DFT results

| formula | symmetry | system | method | remark | result | experimental value |
|---|---|---|---|---|---|---|
| GaAl3N4 (gallium aluminum nitride) | P3m1 | (11-20) face, t_film = 4.7 Å | HSE06@PBE | - | calculated lowest direct bandgap 3.044 eV | GaAl3N4 (alloy, P63mc): band gap 5.2 eV (film, doped, 295 K, photoluminescence) |
| SmMn2Si2 | I4/mmm | As substituting for Si, 1 in 10 | GGA-PBEsol | - | lattice parameter along the a axis 3.874 Å; c-axis length 10.45 Å; mean distance between the dopant and its 5 nearest neighbours 2.434 Å; ΔV/V (per-atom volumes) 0.246 % | - |
| Cd3S2Se | Imm2 | (010) face, t_film = 18.8 Å | r²SCAN | - | calculated lowest direct bandgap 1.540 eV | - |
| rocksalt MgS | Fm-3m | (110) face, t_film = 3.7 Å | GGA-PBEsol | - | average nearest-neighbor distance 2.383 Å; separation of the film's two opposite outermost atomic planes 2.121 Å; shortest interatomic contact 2.383 Å | - |
| NbW2MoSe8 (niobium tungsten molybdenum selenide) | P-6m2 | P substitutional on Se (site 3 of 4), 1 of 24 replaced | PBE+D3(BJ) | - | lattice parameter along the a axis 3.314 Å; c-axis length 25.20 Å; mean distance between the dopant and its 3 nearest neighbours 2.421 Å; ΔV/V (per-atom volumes) -0.706 % | - |
| Y2Ga2AlInN6 | P1 | neutral N vacancy (site 4 of 6), 36-atom cell, from the pure elements | GGA-PBE | - | E_form 2.73 eV | - |
| ZnO | F-43m | (110) surface, 4.9 Å film | RPBE | doubtful: it includes the strain energy of another functional's geometry | γ_surf 0.76 J m⁻² | - |
| orthorhombic GeS | Pnma | nanosheet, 1L | rev-vdW-DF2 | - | average nearest-neighbor distance 2.415 Å; z_max − z_min of the atomic positions 2.579 Å; lattice parameter along the a axis 3.675 Å; b 4.323 Å | - |
| BiInSe3 (bismuth indium selenide) | - | neutral In vacancy defect in a sheet, supercell of 20 atoms | HSE | doubtful: the moment doesn't fit the electron count, so bands are partly filled on this k-mesh | calculated largest Eg near the Fermi energy 1.027 eV; calculated ε(lowest unoccupied) − ε(highest occupied) 0.000 eV; total spin moment ms of the cell 2.461 μ_B; maximum spin magnetic moment on a single atom 0.342 μ_B | - |
| Mg2AsI | P3m1 | neutral Mg vacancy defect (4-fold site), (0001) biaxial strain ε = -0.75% (indexed on the ordered crystal's axes), 36 atoms per cell, elemental reference states | PET-OMat-S (machine-learned potential) | - | E_form 1.44 eV | - |
| TaNbW2Se8 | Pmm2 | Bi substituting for Se (site 3 of 4), 1 in 16 | r2SCAN+D3(BJ) | - | lattice parameter along the a axis 3.344 Å; b 13.39 Å; c-axis length 5.776 Å; mean distance between the dopant and its 3 nearest neighbours 3.003 Å; ΔV/V (per-atom volumes) 1.093 % | - |
| InAlO3 (indium aluminum oxide) | R3 | - | GGA-PBEsol | doubtful | harmonic average of the effective mass of holes over crystal directions 2.695 m_0 | - |
| KIn2Ga2 intermetallic | I4/mmm | (100) face, t_film = 11.5 Å | LDA | doubtful: it includes the strain energy of another functional's geometry | γ_surf 0.64 J m⁻² | - |
| BiSbS2I2 | Pmn21 | - | r2SCAN+D3(BJ) | - | harmonic average of the effective mass of holes over crystal directions 0.646 m_0 | - |
| CuP2 (copper phosphide) | P21/c | - | HSE | - | calculated bandgap 1.46 eV | band gap 1.51 eV (optical absorption edge at room temperature) |
| Mg4Zn3O7 | C2/m | (001) surface, 13.4 Å film | r²SCAN | - | γ_surf 1.50 J m⁻² | - |